Computed values

At the HSE06@PBE level, the (101) surface plane of KInTe$_2$ (I4/mcm) (film 5.7 angstroms in thickness) shows an ionization potential of 4.89 eV. At the GGA-PBE level, the (11-20) surface plane of zinc silicon nitride (ZnSiN$_2$) (R3m) (film 9.3 angstroms in thickness) shows an ionization potential of 5.42 eV. At the GGA-PBEsol level, the (001) surface plane of CuTaS$_3$ (Pnma) (film 11.7 angstroms in thickness) shows an ionization potential of 5.52 eV. At the r2SCAN+D3(BJ) level, the (001) surface plane of germanium (Ge) (H-passivated thin film, t = 8.5 Å) shows an ionization potential of 4.95 eV. According to PBE0@PBE, a sheet of CdI2-type tin diselenide (5-layer-thick film) has an ionization potential of 6.64 eV. At the GGA-PBE level, the (11-20) surface plane of HgZnSeTe (R3m) (film 6.4 angstroms in thickness) shows an ionization potential of 5.08 eV. At the DFT-LDA level, a sheet of boron nitride (BN) (P-6m2) (4-layer-thick film) (remark: doubtful) shows an ionization potential of 6.13 eV. According to DFT-LDA, the (110) surface of AlSb (F-43m) (8.8 Å film) has an ionization potential of 5.03 eV. In the lab, it shows an ionisation energy of 5.22 eV ((110) face). At the GGA-PBEsol level, the (11-20) surface plane of InGa$_3$As$_2$Sb$_2$ (P3m1) (film 6.4 angstroms in thickness) shows an ionization potential of 4.91 eV. According to GGA-PBEsol, the (100) surface plane of Cu$_3$In$_2$AlO$_6$ (C2/m) (film 5.1 angstroms in thickness) has an ionization potential of 5.55 eV. At the GGA-PBEsol level, the (110) surface of zinc-blende GaAs (F-43m) (10.1 Å film) shows an ionization potential of 4.95 eV. When it is measured, the ionisation energy is 5.47 eV ((110) face, 300 K, photoelectric threshold). According to GGA-PBE, the (11-20) surface plane of lanthanum lutetium oxide (LaLuO$_3$) (P3m1) (film 3.8 angstroms in thickness) has an ionization potential of 4.57 eV. According to GGA-PBE, the (100) surface of Hg4ZnTe5 (Imm2) (9.0 Å film) has an ionization potential of 4.83 eV. According to GGA-PBE, the (0001) surface of β-Si3N4 (P63/m) (5.8 Å film) has an ionization potential of 6.17 eV. According to DFT-LDA, the (11-20) surface plane of 2H-copper indium oxide (P6$_3$/mmc) (film 8.2 angstroms in thickness) has an ionization potential of 4.87 eV. According to PW91, the (100) surface plane of beta-gallium(III) oxide (film 11.9 angstroms in thickness) has an ionization potential of 7.10 eV.